Computed values

crystal; symmetry; system; experiment; functional; remark; result
tetragonal Y2Ti2O5Se2; I4/mmm; external pressure of 4 GPa; -; r2SCAN; -; "lattice constant a 3.784 Å; lattice constant c 23.39 Å; density 5.072 g/cm³; mean distance to the nearest neighbour 2.157 Å"
cubic NiCu7; Fm-3m; +1% (001) biaxial strain; -; PET-OMat-S (machine-learned potential); -; "energy relative to the unstrained cell 0.907 meV/atom; mean in-plane stress, positive in tension 1.221 GPa"
tetragonal SnCdS2; P4/mmm; +3% [100] uniaxial strain; -; PBEsol+SOC; -; theoretical band gap 0.00 eV
Nb2O5; Pmmn; +2% uniaxial strain along [001], other dimensions held; -; PBEsol; doubtful; longest distance from Nb to its first shell of neighbours 2.258 Å
rhombohedral CsTe2O6; R-3m; -; band gap 1.36 eV (powder, diffuse reflectance); AM05; -; theoretical smallest direct gap 0.435 eV
trigonal Mg2Pb4S5Se; P3m1; -; -; PBE; -; hole mass (harmonic mean over directions) 1.247 m_e
orthorhombic Zr2CoAg; Amm2; -1.5% biaxial (010) strain at constant perpendicular cell length; -; PBE; -; "density of states within about 0.2 eV of the Fermi level 0.864 states/eV per atom; mean Fermi velocity 2.197 10⁵ m/s; energy relative to the unstrained cell 7.793 meV/atom; mean in-plane stress, positive in tension -4.511 GPa"
rhombohedral CdPbSSe; R3m; -; -; PW91; -; theoretical band gap 1.09 eV